Within DFT-r2SCAN, Pt-site Ge (GePt) in L12 TiPt$_3$ (Pm-3m) (1/24 substitution) is found to have a lattice constant a of 3.923 Å, a mean distance from the doped site to its 12 nearest neighbours of 2.780 Å and a change in volume per atom of 0.185 %.
Within DFT-PBEsol, a neutral vacant S site (VS) (site 1 of 2) in Zn$_4$S$_3$Te (P-4m2) (32-atom host supercell, chemical potentials taken from the elemental phases) is found to have a formation energy of 3.67 eV.
Within DFT-PBEsol, the neutral H interstitial (H$_{i}$) in Sr$_2$Pd$_6$BSi (C2/m) (30-atom host supercell, chemical potentials taken from the elemental phases) is found to have a formation energy of -0.09 eV.
Vanadium-site Ru (Ru$_{V}$) in zircon-type LuVO$_4$ (1/6 substitution) was studied in r2SCAN+D3(BJ), where its net spin moment of the cell equals 1 μB and its largest spin moment on one atom equals 0.531 μB.
Within DFT-r2SCAN, CdIn$_4$P$_4$Se (R3m) is found to have a lattice constant a of 4.194 Å, a lattice constant c of 51.81 Å, a density of 4.889 g/cm³, a mean distance to the nearest neighbour of 2.554 Å and a shortest distance between two atoms of 2.512 Å.
Within DFT-r2SCAN, NiWO$_4$ (nickel tungsten oxide) (P2/c) (remark: not the ground state) is found to have a volume of 10.6 Å³/atom. Experimentally, NiWO4 (P2/c) has a volume of 10.65 Å³/atom (diffraction).
Within DFT-r2SCAN, a substitutional Fe impurity (FeTi) in alpha-Ti (1/36 substitution) is found to have a density of states within about 0.4 eV of the Fermi level of 1.138 states/eV per atom, a spin polarisation near the Fermi level of 0.95 %, a net spin moment of the cell of 4.484 μB and a largest spin moment on one atom of 3.053 μB.
Pb-site Ge (GePb) in Y$_3$PbC (yttrium lead carbide) (Pm-3m) (1/8 substitution) was studied in PET-MAD-S 1.6 (machine-learned potential), where its substitution energy equals 0.22 eV.
Within HISS, a sheet of ZrMoS2Te2 (Cm) (2 layers) is found to have a calculated band gap of 0.00 eV.
Within DFT-r2SCAN, the (110) surface plane of Sr-Mg-Ag compound Sr$_4$Mg$_3$Ag (P4/mmm) (slab thickness = 8.6 Å) is found to have a mean distance to the nearest neighbour of 3.442 Å, a distance between the film's outermost nuclei of 6.031 Å and a shortest distance between two atoms of 3.239 Å.
Within DFT-PBEsol, a neutral Cu self-interstitial (Cu$_{i}$) in SrCaCu$_2$F$_8$ (strontium calcium copper fluoride) (I-4) (24-atom supercell) is found to have a calculated widest gap near the Fermi level of 2.331 eV and a calculated gap between filled and empty levels of 0.000 eV.
Within DFT-HSE06, As substituting for Sn (next to 3 Ge and 1 Si) in Sn2Ge7Si7 (Pm) (1 in 4) (remark: doubtful: it includes the strain energy of another functional's geometry) is found to have a substitution energy of 0.23 eV.